Formula & Symmetry & Functional & Bulk modulus B$_0$ [GPa] & expt. \\
\hline
Sr$_4$H$_3$F$_5$ & P$\bar{4}$3m & DFT (r2SCAN) & 60 & - \\
Sn2SiGe7C10 & C2 & MACE-MPA-0 (machine-learned potential) & 180 & - \\
SnSiO$_4$ & Cc & SevenNet-l3i5 (machine-learned potential) & 19 & - \\
ScAlN2 & P4/mmm & DFT-PBEsol & 227 & - \\
Ge4TeSe3 & R3m & DFT (LDA) & 50 & Ge4TeSe3 (alloy, P63mc): bulk modulus = 20 GPa (synchrotron powder XRD in a diamond anvil cell) \\
Sb$_8$S$_6$TeSe$_5$ & Pm & MACE-MPA-0+D3(BJ) (machine-learned potential) & 28 & - \\
Ga$_2$Al$_3$P$_4$As & Cm & DFT-PBEsol & 83 & - \\
Li$_2$AlInTe$_4$ & I$\bar{4}$ & MACE-MPA-0 (machine-learned potential) & 26 & - \\
Ga2AlAs3 & Cc & MACE-MPA-0 (machine-learned potential) & 72 & - \\
Hg2ZnS3 & Imm2 & DFT-PBE & 56 & - \\
MgScGaO$_4$ & R3m & DFT-PBEsol & 166 & - \\
L10 PdPt & - & EAM (force field) & 269 & - \\
BrCsI$_2$Tl & No. 123 & MACE-MPA-0 (machine-learned potential) & 16 & - \\
SnGe5N8 & Pm & DFT-PBEsol & 144 & - \\
AuYSe$_2$ & P3m1 & PET-OMat-S (machine-learned potential) & 29 & - \\
IrPtGeSi & Pm & PET-MAD-S 1.6 (machine-learned potential) & 161 & - \\